## Ni2AuIn4 [R-3m]
PET-OMat-S (machine-learned potential) results
formation energy: -0.14 eV/atom

## Sr3MgC8 [Cm]
r2SCAN meta-GGA results
formation energy: -0.06 eV/atom

## ZrSnPtSe3Te3 [Cm]
rVV10 results
formation energy: -0.47 eV/atom

## BaCu2Sb2 [P4/nmm]
r2SCAN meta-GGA results
formation energy: -0.55 eV/atom

## Ta3Al2C [P4132]
DFT-LDA results
remark: doubtful: it includes the strain energy of another functional's geometry
formation energy: -0.49 eV/atom

## Ca2Ni2Ge [C2/c]
r2SCAN+rVV10 results
remark: doubtful: it includes the strain energy of another functional's geometry
formation energy: -0.40 eV/atom

## Ta5Mo3 [C2/m]
HSE06 hybrid DFT results
remark: doubtful: it includes the strain energy of another functional's geometry
formation energy: -0.17 eV/atom

## BaMgIn3Ga [P3m1]
SOGGA11 results
formation energy: -0.34 eV/atom

## Ru3Ga [P63/mmc]
MS-B86bl results
formation energy: 0.07 eV/atom

## Rb2Ag2HfTe4 [C222]
SCAN results
remark: doubtful: it includes the strain energy of another functional's geometry
formation energy: -0.84 eV/atom

## ScBiO3 [Pnma]
HSE06 hybrid DFT results
formation energy: -2.38 eV/atom

## Ca2BN2F [Pnma]
WC results
remark: doubtful: it includes the strain energy of another functional's geometry
formation energy: -2.11 eV/atom

## FeRhAl2 [P4/mmm]
BEEF-vdW results
remark: doubtful: it includes the strain energy of another functional's geometry
formation energy: -0.71 eV/atom

## Sc2Bi2Se4TeS [C2/m]
rev-vdW-DF2 results
formation energy: -0.95 eV/atom

## InSeF [C2/m]
rev-vdW-DF2 results
formation energy: -1.42 eV/atom

## La2Sb [P4/nmm]
r2SCAN-L results
remark: doubtful: it includes the strain energy of another functional's geometry
formation energy: -0.99 eV/atom
experiment: La2Sb (I4/mmm): formation enthalpy -293.8 kJ/mol (300 K, direct-reaction isoperibol calorimetry)

## Sn6TeS8 [Cm]
rev-vdW-DF2 results
formation energy: -0.47 eV/atom

## La5Y3Bi4As2Te2 [Cm]
DFT (PBEsol) results
formation energy: -1.27 eV/atom

## AlBN2 [Pc]
r2SCAN meta-GGA results
formation energy: -1.27 eV/atom

## TaW2SnS8 [Cm]
rVV10 results
formation energy: -0.73 eV/atom

## Co4Ni [I4/m]
MS-PBEl results
remark: doubtful: it includes the strain energy of another functional's geometry
formation energy: -0.04 eV/atom

## Cd2OSe [I-42d]
DFT (PBEsol) results
formation energy: -0.75 eV/atom

## Ba6Pd2Zn [P-31m]
MACE-MPA-0 (machine-learned potential) results
formation energy: -0.30 eV/atom

## NaGdSe2 [R-3m]
r2SCAN meta-GGA results
formation energy: -1.96 eV/atom

## MnFeNiGa [F-43m]
r2SCAN meta-GGA results
remark: doubtful: it includes the strain energy of another functional's geometry
formation energy: -0.16 eV/atom

## Pt5S4 [P21/c]
r2SCAN+SOC results
remark: doubtful: it includes the strain energy of another functional's geometry
formation energy: -0.41 eV/atom

## Ag7AuAl2Sb [Cm]
r2SCAN meta-GGA results
formation energy: -0.03 eV/atom

## ScAg2InO4 [P-3m1]
MACE-MPA-0 (machine-learned potential) results
formation energy: -1.80 eV/atom

## SrCa3Ge2S8 [C2]
HSE06 hybrid DFT results
formation energy: -1.47 eV/atom

## Ba2SnO4 [Ama2]
r2SCAN meta-GGA results
formation energy: -2.48 eV/atom

## MgPd6Zn5 [Cmmm]
DFT (PBEsol) results
formation energy: -0.60 eV/atom

## TiVO4 [Pmma]
DFT-LDA results
remark: doubtful: it includes the strain energy of another functional's geometry
formation energy: -3.13 eV/atom